1. NbMo3S7Se (P3m1), (0001) plane strained biaxially by +0.5%: PBE+D3(BJ) lattice parameter along the a axis 3.218 Å, cell parameter along the c axis 24.09 Å, calculated density 5.258 g/cm³, average nearest-neighbor distance 2.430 Å, shortest Nb–neighbor distance in the first coordination shell 2.447 Å, largest Nb–ligand distance in the first coordination shell 2.448 Å
2. C15 CaNi2 (Fd-3m), +2.4% biaxial strain in the (001) plane: r2SCAN near-Fermi-level density of states (DOS, window half-width ≈ 0.2 eV) 0.897 states/eV per atom
3. wurtzite GaN (P63mc), +1% biaxial strain in the (0001) plane, other dimensions held: GW (G0W0 from PBE) computed energy gap 2.94 eV; vs measured: unstrained GaN (wurtzite, P63mc): band gap 3.4 eV (at Γ)
4. GaAlAsBi (I212121): r2SCAN lattice parameter along the a axis 6.017 Å, b-axis lattice constant 6.023 Å, cell parameter along the c axis 11.93 Å, calculated density 5.848 g/cm³, average nearest-neighbor distance 2.542 Å, shortest Al–neighbor distance in the first coordination shell 2.477 Å
5. ZrMoIr2Si2 (Pmc21), at a pressure of 2 GPa: PBE near-Fermi-level density of states (DOS, window half-width ≈ 0.4 eV) 0.501 states/eV per atom
6. ZrTi3O8 (C222), -2.4% strain applied along the [001] axis: revTPSS computed minimum vertical band gap 2.413 eV
7. rock-salt SnSe (Fm-3m), (001) plane strained biaxially by +2%: PBE volume 28.7 Å^3/atom; vs measured: unstrained SnSe (Fm-3m): volume 27.27 Å³/atom (diffraction)
8. HfZrNiP (Pm): LDA volume 15.6 Å^3/atom
9. GeSi5C6 (P3m1): r²SCAN+SOC volume 10.6 Å^3/atom
10. BaAl4 (I4/mmm), at a pressure of 2 GPa: SCAN near-Fermi-level density of states (DOS, window half-width ≈ 0.2 eV) 0.243 states/eV per atom
11. ScNi2 (Fd-3m), +1% (001) biaxial strain, out-of-plane dimension fixed: PBEsol computed energy gap 0.00 eV
12. TiPBr (P-6m2): PBE0 (remark: doubtful: the step to a band edge, which was taken from another method's bands, may not hold here) computed energy gap 1.46 eV